First-principles data

Compound	Space group	System	Theory	Remark	Formation energy from the elements [eV per atom]	experimental value
anti-Ruddlesden-Popper Sr4Sb2O	I4/mmm	-	r²SCAN+rVV10	doubtful: it includes the strain energy of another functional's geometry	-1.85	-
GeSc2Te4	I-4m2	-	rev-vdW-DF2	doubtful: it includes the strain energy of another functional's geometry	-0.83	-
ZrNiP	P-62m	-	PW91	doubtful: it includes the strain energy of another functional's geometry	-1.07	-
Ca2WCrO6	P21/c	-	PBE+U	-	-2.79	-
BiSbSeTe2	P21/m	-	SCAN	doubtful: it includes the strain energy of another functional's geometry	-0.18	-
PbZrO3	P4mm	-	PBE	-	-2.48	-
Pb4SeSTe2	P4/mmm	-	PET-OMAD-S (machine-learned potential)	-	-0.40	-
Ta2Nb5C7	C2/m	-	PBE	-	-0.64	-
Ge2SbGaTe5	P3m1	ordered P3m1 structure with 30% unlike-atom pairs	SCAN	doubtful: it includes the strain energy of another functional's geometry	-0.05	-
ScLu2AlO6	R3	-	PBEsol	doubtful: it includes the strain energy of another functional's geometry	-3.42	-
KZnCO3F	P-6m2	-	r²SCAN	-	-1.87	-
K2PtC2	P-3m1	-	PBE	-	-0.16	-
IrCuAl4	P4/mmm	-	PBE	-	-0.36	-
AgSi4	Fmmm	-	PBEsol	-	0.29	-
RuMn3S8	R-3	-	optB88-vdW	doubtful: it includes the strain energy of another functional's geometry	-0.66	-
CsW3O9	P6/mmm	-	PBE	-	-2.21	-
CsLu2CAs	P4mm	-	PET-OMat-S (machine-learned potential)	-	-0.40	-
FeS	F-43m	-	r²SCAN	doubtful: it includes the strain energy of another functional's geometry	-0.20	FeS (troilite, P-62c): formation enthalpy = -102 kJ/mol (298 K)
Sn2S3Te	P3m1	-	r²SCAN	doubtful: it includes the strain energy of another functional's geometry	-0.34	-
β-Si3N4	P63/m	initial symmetry P63/m	AM05	doubtful: it includes the strain energy of another functional's geometry	-1.15	formation enthalpy = -828 kJ/mol (powder, 298.15 K, fluorine combustion calorimetry)
Ta3Nb3C2N	P3	-	MS2	doubtful: it includes the strain energy of another functional's geometry	-0.70	-
CuNi7	Fm-3m	-	AM05	doubtful: it includes the strain energy of another functional's geometry	0.01	-
Sr2SnRuO6	I4/m	-	LDA	doubtful: it includes the strain energy of another functional's geometry	-2.36	-
La2YTiO6	P3m1	-	PBE	doubtful: it includes the strain energy of another functional's geometry	-3.22	-
WSnS4	P-6m2	-	LDA	-	-0.52	-
AgGaSeTe	P-6m2	-	LDA	doubtful: it includes the strain energy of another functional's geometry	0.01	-
In2Ga2PSb3	R3m	-	PBEsol	-	-0.11	-
rhombohedral NdAlO3	-	-	MACE-MPA-0 (machine-learned potential)	-	-3.41	formation enthalpy = -1794.1 kJ/mol (perovskite, 298 K)
Sr3Fe2Al7	R-3m	-	PBE	-	-0.20	-
Nb2CSb MAX phase	P63/mmc	-	WC	doubtful: it includes the strain energy of another functional's geometry	-0.49	-
ordered Sn0.5Si0.5C	P3m1	-	RPBE+D3	-	0.41	-
YScBi2O6	R3	-	MACE-MPA-0 (machine-learned potential)	-	-2.47	-